We ran r²SCAN on WAlO4 (space group Pmmm, orthorhombic) and found that its calculated band-gap energy is 0.00 eV.
When a 2D sheet of SnBiSe (space group P3m1, trigonal) (2 monolayers) is calculated with mTASK, the calculated band-gap energy is 0.00 eV.
We ran HSE06 on Ti2Nb2Mo2CoCu (space group P-4m2, tetragonal) and found that its calculated band-gap energy is 0.00 eV.
When a (10-10) film of Ta2Co3Sn (about 13 Å thick (on the ordered crystal's own axes)) is calculated with vdW-DF3-opt2, the calculated band-gap energy is 0.00 eV.
We ran HSE06 on La2PuB6C3 (space group R-3m, rhombohedral) (remark: not the ground state) and found that its calculated band-gap energy is 0.00 eV.
We ran AM05+U on FeNiTi2O6 (space group R3) and found that its calculated band-gap energy is 1.37 eV.
We ran HSE06 on the (010) surface of Au5Zn2Al2 (space group C2/m) (4.4 Å film) and found that its calculated band-gap energy is 0.00 eV.
We ran HSE12s on the (101) surface of Rh5Zn (space group P4/mmm) (10.5 Å film) and found that its calculated band-gap energy is 0.00 eV.
When Cs2IrCl4I2 (space group I4/mmm, tetragonal) is calculated with r²SCAN, the calculated band-gap energy is 0.00 eV.
We ran HSE06 on the (100) CdZn4SeTe4 surface (space group Imm2, orthorhombic) (t_film = 8.6 Å) and found that its calculated band-gap energy is 2.56 eV.
We ran r²SCAN+D3(BJ) on Pt2S3Te (space group Pm, monoclinic) and found that its calculated band-gap energy is 0.00 eV.
We ran HSE06 on the (110) PuIn surface (space group P4/mmm, tetragonal) (t_film = 6.6 Å) and found that its calculated band-gap energy is 0.00 eV.
We ran RS-DDH on HfTiNi2Ge2 (space group Cm, monoclinic) and found that its calculated band-gap energy is 0.72 eV.
When the (11-20) dipotassium ditelluride surface (space group P6_3/mmc, hexagonal) (t_film = 11.1 Å) is calculated with HSE06, the calculated band-gap energy is 1.61 eV.
We ran HSE06 on the (100) surface of HgZnSeTe (space group Pmn21) (4.3 Å film) and found that its calculated band-gap energy is 2.60 eV.
We ran PBEsol+SOC on CsRbFeH4 (space group I-4m2) and found that its calculated band-gap energy is 0.00 eV.
When the (010) surface of Ag2In (space group Pnma) (8.4 Å film) is calculated with MS1, the calculated band-gap energy is 0.00 eV.
When BaSrHfSe4 (space group Pm) is calculated with r²SCAN, the calculated band-gap energy is 2.52 eV.
When the (110) Rh5Ni surface (space group P4/mmm, tetragonal) (t_film = 7.5 Å) is calculated with BEEF-vdW, the calculated band-gap energy is 0.00 eV.
We ran HLE17 on the (001) hafnium disulphide surface (space group Fd-3m, cubic) (t_film = 7.7 Å) and found that its calculated band-gap energy is 1.13 eV. Measurements on bulk HfS2 (1T layered, P-3m1) find a band gap of 2.0 eV.
When a (100) film of Ti2RuSi2 (about 9 Å thick (on the ordered crystal's own axes), with V for the outermost Ti) is calculated with HISS, the calculated band-gap energy is 0.00 eV.
We ran HSE06 on Y2Sc2CSn2 (space group I4/mmm) and found that its calculated band-gap energy is 0.00 eV.
We ran HSE06 on the (010) Pt4Pd3 surface (space group Immm, orthorhombic) (t_film = 3.9 Å) and found that its calculated band-gap energy is 0.00 eV.
When InAl3AsP3 (space group Pmm2, orthorhombic) is calculated with HSE06, the calculated band-gap energy is 2.18 eV.